How well do first-principles methods describe CaB2H8 (P42/m)?

Lattice constant c. Calculations give 4.311 Å with GGA-PBEsol, 4.374 Å with r²SCAN and 4.359 Å with HSE. Experiment gives 4.366 Å (β) and 4.32 Å (powder, synchrotron X-ray diffraction).

Lattice constant a. Calculations give 6.814 Å with HSE, 6.561 Å with GGA-PBEsol and 6.655 Å with r²SCAN. Experiment gives 6.88 Å (powder, synchrotron X-ray diffraction).